Formula  Space group  Method  Remark  Volume per atom [Å^3/atom]  measured
Sn4As3  No. 166  optB88-vdW  -  26.2  volume 24.76 Å³/atom (diffraction)
ulexite (NaCaB5O6(OH)6·5H2O)  -  DFT-LDA  -  7.7  volume 8.61 Å³/atom (diffraction)
cubic Gd2O3  -  GGA-PBEsol  -  15.4  volume 15.70 Å³/atom (diffraction)
rock-salt LiCl  Fm-3m  PBE+D3  -  16.0  volume 17.00 Å³/atom (diffraction)
Fe3Al2Si3O12  Ia-3d  revPBE  -  10.1  volume 9.51 Å³/atom (diffraction)
β-Ag8SnSe6  -  B3LYP  it relaxed far from the starting structure  26.2  volume 22.80 Å³/atom (diffraction)
AlB2-type NbB2  P6/mmm  optB88-vdW  -  9.3  -
Ca10Ge16B6O51  No. 32  GGA-PBEsol  -  11.3  -
rock-salt CaTe  No. 225  RPBE  -  34.1  volume 31.93 Å³/atom (diffraction)
D024 ZrPd3  No. 194  vdW-DF3-opt2  -  15.9  volume 15.74 Å³/atom (diffraction)
cubic Laves phase LaAl2  No. 227  r²SCAN  -  22.3  -
BaFe2Se3  No. 62  r2SCAN+rVV10  -  24.7  volume 25.21 Å³/atom (300 K, diffraction)
B32 LiAl  -  r2SCANh  -  15.9  -
Zr5Sn3  P63/mcm  BEEF-vdW  -  23.0  -
Tl2BiP2S7  No. 15  r2SCAN+rVV10  -  25.4  volume 25.30 Å³/atom (175 K, diffraction)
defect chalcopyrite ZnIn2Te4  -  rVV10  -  35.0  -
orthorhombic SrPbO3  Pnma  r²SCAN  -  14.8  volume 14.54 Å³/atom (diffraction)
Cs2MgSn3Se8  P212121  PBE0  -  36.8  volume 33.29 Å³/atom (293 K, diffraction)
cubic CsSnCl3  -  revPBE  -  37.6  volume 33.35 Å³/atom (diffraction)
wurtzite MgTe  -  r²SCAN  -  33.8  volume 33.00 Å³/atom (diffraction)
1T-ZrS2  P-3m1  r2SCAN+D4  -  23.2  -
1:2 ordered perovskite Ba3MgNb2O9  -  RPBE  -  14.4  volume 13.65 Å³/atom (diffraction)
o-SiP  -  r²SCAN  -  21.8  volume 20.64 Å³/atom (293 K, diffraction)
B4C  No. 8  r²SCAN  -  7.2  -
cubic perovskite KNbO3  -  revTPSS  -  12.9  KNbO3 (P4mm): volume 12.98 Å³/atom (diffraction)
rock-salt YN  -  revPBE  -  15.0  volume 14.65 Å³/atom (diffraction)
CaPtO3  No. 63  B3LYP  -  11.8  volume 11.40 Å³/atom (diffraction)
Fe2As  No. 129  r2SCAN, at 300 K with vibrations  -  14.1  volume 13.10 Å³/atom (diffraction)
KInS2  C2/c  SCAN  -  28.1  volume 27.91 Å³/atom (diffraction)
rock-salt KH  -  PET-OMATPES (a learned potential that was trained on r2SCAN), at its own relaxed structure and not DFT's  -  22.7  volume 23.15 Å³/atom (diffraction)
rock-salt EuO  -  GGA-PBE  -  16.2  volume 17.01 Å³/atom (diffraction)
B33 HfPt  -  vdW-DF2  -  20.4  HfPt (Pm-3m): volume 16.85 Å³/atom (diffraction)